DFT results

| crystal | space group | system | lab value | theory | remark | result |
|---|---|---|---|---|---|---|
| YMn3Al3GaO12 | R-3 | 120° spin configuration | - | PBEsol | - | largest spin moment on one atom 3.131 μB; energy relative to the parallel start -26.98 meV per Mn atom |
| MoCo2Ni | I4/mmm | - | - | RPA@r²SCAN | doubtful: it includes the strain energy of another functional's geometry | formation energy 0.07 eV per atom |
| TiFeCo4 | F-43m | - | - | MACE-MPA-0 (machine-learned potential) | - | shear modulus (Hill average) 73.29 GPa; Young's modulus (Hill average) 196.8 GPa; elastic constant C11 283.0 GPa; elastic constant C12 171.5 GPa; elastic constant C44 88.03 GPa; Poisson's ratio (Hill average) 0.343 |
| Ba2ZrPdO6 | Fm-3m | - | - | PBEsol+DMFT | - | largest lasting moment of a d shell in the paramagnet 0.000 μB; largest instantaneous moment of a d shell 1.101 μB |
| Ni3AgCu2Au2 | R3m | - | - | LDA | doubtful: it includes the strain energy of another functional's geometry | formation energy 0.10 eV per atom |
| RbHgTlCl6 | P312 | - | - | TASK | doubtful | hole mass (harmonic mean over directions) 5.498 m_e |
| Cs2SI2Br4 | I4/mmm | - | - | PET-MAD-S 1.6 (machine-learned potential) | without LO-TO splitting | highest zone-center phonon 283 cm⁻¹ |
| CeCoNiAs2 | P4/nmm | - | - | r2SCAN | - | volume 16.0 Å³ per atom |
| Au2Cu2SnBi | Cmmm | - | - | PBEsol | - | density of states within about 0.4 eV of the Fermi level 0.336 states/eV per atom |
| Sr2FeCrSe6 | Fm-3m | at a pressure of 8 GPa | - | LAK | - | magnetic moment 0.73 μB per atom |
| Rb3ClBr2 | P-3m1 | using the Cs3ClBr2 cell parameters | - | evGW0@r²SCAN | - | calculated band gap 7.37 eV |
| SiGe4 | R-3m | at a pressure of 3 GPa | Ge0.8Si0.2 (alloy, Fd-3m) at ambient pressure: band gap = 0.86 eV (single crystal) | HSE06 | - | calculated band gap 0.95 eV |
| Ga5N2P2As | Imm2 | - | - | WC | doubtful | hole mass (harmonic mean over directions) 0.180 m_e |
| WVSSe3 | P3m1 | - | - | PBEsol+DMFT | - | largest lasting moment of a d shell in the paramagnet 0.537 μB; largest instantaneous moment of a d shell 1.937 μB; mass enhancement of the quasiparticles 1.438 |
| NiPt3Si8 | Pm-3m | - | - | r2SCAN | - | volume 15.3 Å³ per atom |
| ErSH | P-6m2 | - | - | SevenNet-l3i5 (machine-learned potential) | - | formation energy -1.54 eV per atom |
| Ti2Ag5 | I4/mmm | - | - | PBEsol | - | lattice constant a 2.863 Å; lattice constant c 28.33 Å; density 9.081 g/cm³; mean distance to the nearest neighbour 2.834 Å |
| HfCoSi | R-3m | - | - | SevenNet-l3i5 (machine-learned potential) | - | volume 16.3 Å³ per atom |
| TiSSe | I212121 | +2% strain along [010], no Poisson relaxation | - | HSE06 | - | calculated band gap 1.71 eV |
| Zr3S3Se2Te | P3m1 | using the Ti3S3Se2Te cell parameters | - | r²SCAN+D3(BJ) | - | density of states within about 0.2 eV of the Fermi level 0.522 states/eV per atom |
| Hf5C4O | R-3m | -1% strain applied along the [11-20] axis | - | AM05 | - | density of states within about 0.2 eV of the Fermi level 0.272 states/eV per atom |
| Ca2PbO3 | P-3m1 | - | - | PBEsol | - | volume 14.8 Å³ per atom |
| NiIrGe2 | P21/c | (001) plane strained biaxially by -1.5% | - | r2SCAN | - | volume 14.2 Å³ per atom |
| In2Sb4O8BrCl | I4/mmm | - | - | HSE06 | - | electron effective mass 0.27 electron masses |
| Pt2B | Pnnm | - | - | PBEsol | - | volume 12.9 Å³ per atom |
| LuTl3 | Pm-3m | - | volume = 24.94 Å³/atom (diffraction) | r²SCAN+rVV10 | - | volume 25.4 Å³ per atom |
| wurtzite-stannite copper zinc tin selenide | - | - | - | r2SCAN | - | reflectance at 589 nm 27.39 %; refractive index at 589 nm 2.979; extinction coefficient at 589 nm 0.761; refractive index at 193 nm 2.297; extinction coefficient at 193 nm 2.013 |
| Co5Pd2Ni | R3m | - | - | PBEsol | - | volume 11.7 Å³ per atom |
| LiH3N3C3Se3Cl | R3m | - | - | HSE06+D3 | - | volume 18.1 Å³ per atom |
| Co2CuAl | P4/mmm | - | - | PET-OMat-S (machine-learned potential) | - | bulk modulus 171 GPa |
| CdPb3SSe3 | Amm2 | Amm2-type ordering | - | rMGGAC | - | median energy of the optical transitions 3.666 eV |
| CaCuBr6 | R-3 | - | - | PBEsol+DMFT | - | largest lasting moment of a d shell in the paramagnet 0.017 μB; largest instantaneous moment of a d shell 0.294 μB; mass enhancement of the quasiparticles 1.001 |